At the r2SCAN level, a substitutional Mg impurity at the Pt site in fluorite-type platinum dialuminide (on 1 of 8 sublattice sites) shows an average DOS within approximately ±0.4 eV of the Fermi level of 0.373 states/eV per atom.
According to PBEsol, a substitutional Si impurity at the Ni site (site 1 of 2) in SrNi4O8 (R-3m) (on 1 of 8 sublattice sites) has a unit-cell edge length a of 5.613 Å, a c of 17.34 Å, a ⟨d⟩ from the doped site to its 6 NNs of 1.802 Å and a volume change per atom of -2.622 %.
At the HSE06 level, LiMnIrO6 (P312) shows a calculated band-gap energy of 0.00 eV.
At the r2SCAN level, P substituting for Si in hexagonal WSi2 (P6222) (1 in 18) shows a substitution energy E_sub of 1.28 eV.
According to AM05, cubic strontium titanium oxide has an average volume per atom of 11.9 Å³ per atom. In experiments on it, the volume is 11.91 Å³/atom (diffraction).
At the HSE06 level, a (11-20)-oriented GaAl3As2Sb2 surface (P3m1) (10.4 Å thick layer) shows an electron affinity χ of 3.74 eV.
At the PBEsol level, a neutral Cu interstitial defect in NaAg2SbBr6 (R3) (supercell size: 30 atoms) shows a total spin moment m_s of the cell of 1 μ_B and a largest atomic spin magnetic moment of 0.393 μ_B.
At the PET-OMat-S (machine-learned potential) level, a (11-20)-oriented La2RhSe surface (R-3m) (8.2 Å thick layer) shows a surface energy σ of 0.80 J/m^2.
According to HSE06, a (11-20)-oriented NiPt surface (P3m1) (8.0 Å thick layer) has an average DOS within approximately ±0.2 eV of the Fermi level of 0.337 states/eV per atom, a spin polarisation in the vicinity of the Fermi level of -38.10 % and a largest atomic spin magnetic moment of 1.440 μ_B.
According to HSE06@PBE, the (110) surface of low-cristobalite AlPO4 (C2221) (5.1 Å film) has a calculated direct band gap of 7.724 eV.
At the HSE06 level, a (110)-oriented InGeI3 surface (Cmcm) (4.1 Å thick layer) (remark: doubtful: the cell's symmetry or starting geometry may have kept it from a lower structure) shows a calculated direct band gap of 1.778 eV.
According to r2SCAN+rVV10, a (10-10)-oriented Ti3In3Al2 surface (P-62m) (6.4 Å thick layer) has a workfunction of 3.90 eV.